First-principles data

r²SCAN+rVV10 gives SbI [C2/m] a cell volume per atom of 38 Å³ per atom.
DFT (r2SCAN) predicts that Dy6CoTe2 [Amm2] (no spin) has a cell volume per atom of 26 Å³ per atom.
r²SCAN+U gives Fe$_{21}$O$_{23}$ [P1, #1] a cell volume per atom of 10 Å³ per atom.
Measurements on BaSnO3 (Pm-3m) find a volume of 13.87 Å³/atom (diffraction). r²SCAN+rVV10 gives cubic barium metastannate [Pm-3m, #221] a cell volume per atom of 14 Å³ per atom.
DFT (r2SCAN) predicts that Ag$_2$AlGaS$_4$ [I-4, #82] has a cell volume per atom of 21 Å³ per atom.
r²SCAN+rVV10 predicts that MnO$_4$RbV [P6$_3$, #173] has a cell volume per atom of 17 Å³ per atom.
r²SCAN+rVV10 predicts that O$_4$VZn$_2$ [P4$_1$22, #91] has a cell volume per atom of 10 Å³ per atom.
DFT (r2SCAN) gives As$_4$CdGa$_2$Si [I-42m, #121] a cell volume per atom of 23 Å³ per atom.
DFT (r2SCAN) gives InN$_2$Y$_3$ [P6$_3$/mmc, #194] a cell volume per atom of 19 Å³ per atom.
As measured, MgNb2O6 (Pbcn) has a volume of 11.31 Å³/atom (diffraction). hybrid DFT (HSE06) predicts that MgNb2O6 [Pbcn] has a cell volume per atom of 11 Å³ per atom.
DFT (r2SCAN) predicts that AsPPt [P2$_1$3, #198] has a cell volume per atom of 17 Å³ per atom.
DFT (r2SCAN) gives sodium indate [R-3m, #166] a cell volume per atom of 12 Å³ per atom.
r²SCAN+rVV10 predicts that Br$_2$ClSc [C2/m, #12] has a cell volume per atom of 29 Å³ per atom.
DFT (r2SCAN) predicts that Fe$_4$Ni$_5$ [I4/mmm, #139] has a cell volume per atom of 11 Å³ per atom.
DFT (r2SCAN) predicts that Ba$_9$O$_{24}$Sc$_2$Si$_6$ [R-3, #148] has a cell volume per atom of 15 Å³ per atom.
DFT (PBEsol) gives BaNiSn$_3$ [I4mm, #107] a cell volume per atom of 25 Å³ per atom.
DFT (r2SCAN) gives Au$_5$CdSc$_6$ [Cmmm, #65] a cell volume per atom of 20 Å³ per atom.
Experimentally, BeSO4 (I-4) has a volume of 11.59 Å³/atom (diffraction). DFT (r2SCAN) gives BeSO4 [I-4] a cell volume per atom of 12 Å³ per atom.
r²SCAN+rVV10 predicts that Co$_2$K$_4$O$_5$Rb$_2$ [P4$_2$/mnm, #136] has a cell volume per atom of 20 Å³ per atom.
When MnSnTe4Tl2 (I-42m) is measured, the volume is 31.72 Å³/atom (175 K, diffraction). hybrid DFT (HSE06) predicts that MnSnTe$_4$Tl$_2$ [I-42m, #121] has a cell volume per atom of 33 Å³ per atom.
DFT (r2SCAN) predicts that C$_3$Ga$_2$Zr$_5$ [R-3m, #166] has a cell volume per atom of 16 Å³ per atom.
HSEsol gives CaNbO$_4$ [P2$_1$/c, #14] a cell volume per atom of 12 Å³ per atom.
DFT (r2SCAN) predicts that Co$_3$Ge$_4$Pr$_2$Ru [P-4m2, #115] has a cell volume per atom of 17 Å³ per atom.
DFT (r2SCAN) gives CCoY [P4$_2$/mmc, #131] a cell volume per atom of 15 Å³ per atom.